Calculated properties

* N4 Th1 Y3 (Pm3̄m, cubic): r2SCAN magnetization M 0.00 μ_B/atom
* ordered CaTe₀.₅Se₀.₅ (R3̄m, rhombohedral): r2SCAN+rVV10 mass per unit volume 4.14 g cm⁻³, energy above the lowest-energy combination of other phases 21 meV/atom, cohesive energy E_c 4.52 eV per atom
* Ba2 Ge2 Pb1 (P4/mbm, tetragonal): r2SCAN incompressibility 35 GPa
* Li1 O2 Ru1 (Fd3̄m, cubic): SCAN magnetization M 0.25 μ_B/atom
* Cs1 Cu1 Nd1 Te3(011) surface (P2₁/m, monoclinic): r2SCAN+rVV10 (remark: perhaps lowered by a distortion) specific surface energy 0.38 J m⁻²
* AgInTe2 (I-42d), temperature: 300: Boltzmann equation in PET-MAD, on a structure that the potential relaxed and DFT didn't mean lattice thermal conductivity κ_L at 300 K (BTE, machine learning potential) 1.72 W/(m·K), MLIP-BTE lattice thermal conductivity κ_L in the best-conducting direction at 300 K 1.80 W/(m·K), phonon thermal conductivity κ_ph in the direction where it is lowest, from the Boltzmann equation with an ML potential at 300 K 1.68 W/(m·K), κ_L anisotropy (max/min) at 300 K from the phonon BTE with an ML potential 1.08, MLIP-BTE average κ_lat at 300 K with no isotope scattering 1.72 W/(m·K), mean frequency-normalised phonon linewidth at 300 K from MLIP-based Boltzmann transport 5.79 %; vs experiment: thermal conductivity = 1.55 W/(m K) (chalcopyrite)
* Ag1 Au1 O4 Zn2(201̄) surface (C2/m, monoclinic): r2SCAN (remark: may be polar) specific surface energy 0.99 J m⁻²
* C5 Hf4 Sc1 (I4/m, tetragonal): phonons alone in r2SCAN, at 300 K electronic mean free path ℓ at T = 300 K calculated with r²SCAN 18.6 nm
* CuAl4 (P4/nmm): r2SCAN hyperbolic window width ΔE 0.00 eV, CIELAB chroma 1, color coordinate L* 93, red–green coordinate a* 1, yellowness (b*) 0.0, smallest principal plasma frequency ħω_p 3.92 eV
* As5 In7 S3 (P3m1, trigonal): r2SCAN+rVV10 elastic shear modulus 16 GPa, elastic modulus 44 GPa
* Be1 Ge1 N4 Si1 Zn1 (I4̄, tetragonal): r2SCAN incompressibility 210 GPa
* chalcopyrite MgSnSb₂, temperature: 300: r2SCAN+rVV10 c-axis phonon thermal conductivity κ_ph at T = 300 K (Boltzmann transport equation, r²SCAN meta-GGA) 8.00 W/(m·K)
* B1 C2 Y2 (I4/mmm, tetragonal): phonons alone in r2SCAN, at 300 K electronic mean free path ℓ at T = 300 K calculated with r²SCAN 5.2 nm
* NaZnSb (sodium zinc antimonide) (P4/nmm, tetragonal): r2SCAN mean atomic volume 24.2 Å3/atom; vs experiment: volume = 24.61 Å³/atom (diffraction)
* SnGeTe2 (Cm), temperature: 300: r2SCAN c-axis phonon thermal conductivity κ_ph at T = 300 K (Boltzmann transport equation, r²SCAN meta-GGA) 1.89 W/(m·K)
* SrPoSe3 (Pnma): vdW-DF-cx formation enthalpy -0.83 eV per atom
* Ag1 Cu1 Ga1 In1 Se2 Te2 (C2, monoclinic), temperature: 300: Boltzmann equation in PET-MAD, on a structure that the potential relaxed and DFT didn't coherence fraction κ_C/κ_L at 300 K (MLIP, BTE) 3.17 %, relative contribution of four-phonon processes to the scattering of heat-carrying modes at 300 K, from the Boltzmann transport equation with a machine-learned potential 16.8 %, phonon MFP at 50% of cumulative κ_L at 300 K from the Boltzmann transport equation with an MLIP 93.1 nm, κ_ph(300 K) along a from Boltzmann transport with a machine-learned force field 2.45 W/(m·K), κ_lat along the b axis at 300 K from the phonon Boltzmann equation with a machine-learned potential 2.29 W/(m·K), MLIP-based BTE lattice thermal conductivity along c at 300 K 2.61 W/(m·K)
* ordered Na₀.₅Li₀.₅Au₂ (F4̄3m, cubic): r2SCAN magnetization M 0.00 μ_B/atom
* Ge1 In2 Te3(011) surface (Immm, orthorhombic): r2SCAN (remark: perhaps lowered by a distortion) specific surface energy 0.25 J m⁻²
* MgAlB4 (Cmmm), (131) surface: r2SCAN specific surface energy 1.96 J m⁻²
* Fe1 O8 Pt2 Ta1 (Immm, orthorhombic), temperature: 300: HSE06 (remark: without scattering by spins, k-mesh untested) lattice thermal conductivity along the most conductive direction at 300 K from the Boltzmann transport equation with HSE06 38.70 W/(m·K), average lattice thermal conductivity without isotope scattering at 300 K from the Boltzmann transport equation using HSE06 26.62 W/(m·K), κ_L along a at 300 K (HSE06, BTE) 20.02 W/(m·K), lattice thermal conductivity along the b axis at 300 K from the Boltzmann transport equation with HSE06 20.81 W/(m·K), κ_L along c at 300 K (HSE06, phonon BTE) 38.70 W/(m·K)
* SrO (P63/mmc): r2SCAN+rVV10 incompressibility 96 GPa; vs experiment: SrO (Fm-3m): bulk modulus = 87.3 GPa (298 K, adiabatic)
* Ti6Ru6AsP5 (P-62m), (11-23) surface: r2SCAN+rVV10 specific surface energy 2.21 J m⁻²
* Ca1 Co3 O13 P3 (P2₁/m, monoclinic): r2SCAN+U phonon mean free path at 50% cumulative lattice thermal conductivity at 300 K (BTE, r2SCAN+U) 8.1 nm, 4-phonon to total scattering rate ratio τ_4ph⁻¹/τ_tot⁻¹ for heat-carrying modes (phonon BTE, r2SCAN+U, 300 K) 21.6 %, normalised phonon thermal conductivity κ_ph/κ_ph,bulk at grain size d = 50 nm and T = 300 K (r2SCAN+U) 83 %
* Ni2O3 (R-3): r2SCAN+U theoretical E_g 0.64 eV
* CuAu-ordered Ga2AsP (P-4m2): HSE06 κ_L along a at 300 K (HSE06, BTE) 48.52 W/(m·K), lattice thermal conductivity along the b axis at 300 K from the Boltzmann transport equation with HSE06 48.52 W/(m·K), κ_L along c at 300 K (HSE06, phonon BTE) 41.25 W/(m·K), Λ_50 at 300 K (phonon BTE, HSE06) 452.0 nm, average lattice thermal conductivity without isotope scattering at 300 K from the Boltzmann transport equation using HSE06 47.29 W/(m·K), 4ph share of the total scattering rate of heat-carrying phonons at 300 K (HSE06 phonon BTE) 8.0 %; vs experiment: GaP0.5As0.5 (alloy, F-43m): thermal conductivity = 0.14 W/(cm K) (polycrystal, 273 K, Te-, Se- or Si-doped, n = 2-4e18 cm-3)
* B₂O₃ (boric oxide) (Pbcn, orthorhombic), (110) face: r2SCAN specific surface energy 0.59 J m⁻²; vs experiment: B2O3 (phase not stated): mean surface energy = 0.096 J/m² (solid)
* ordered GeSe₀.₅S₀.₅ (Pmc2₁, orthorhombic): HSE06 theoretical E_g 1.60 eV; vs experiment: GeSe0.5S0.5 (alloy, Pnma): band gap = 1.28 eV (optical absorption)
* BeP2N4 (I-42d), temperature: 300, grain: 20: Boltzmann equation in r2SCAN directionally averaged lattice thermal conductivity κ_L at 300 K from the r2SCAN phonon BTE 150.99 W/(m·K), lattice contribution to the thermal conductivity along the least conducting axis at 300 K, calculated by solving the BTE with the r²SCAN functional 149.94 W/(m·K), ratio of κ_L in the most conductive direction to that in the least conductive at 300 K (Boltzmann transport, r²SCAN) 1.02, ⟨Γ/ω⟩ (phonon BTE, r2SCAN, 300 K) 0.16 %, off-diagonal share of the lattice thermal conductivity at 300 K from r2SCAN Boltzmann transport 0.47 %, average lattice thermal conductivity at 300 K for a grain size of 20 nm (r2SCAN) 19.6 W/(m·K)
* Bi2 Pb1 Te4 (C2/c, monoclinic): r2SCAN+rVV10 formation enthalpy -0.32 eV per atom; vs experiment: Bi2 Pb1 Te4 (R-3m): formation enthalpy = -150 kJ/mol
* VIrB (Pnma): PBEsol elastic shear modulus 125 GPa, elastic modulus 330 GPa
* C1 Ga1 Nb3(010) surface (Cmcm, orthorhombic): r2SCAN specific surface energy 2.45 J m⁻²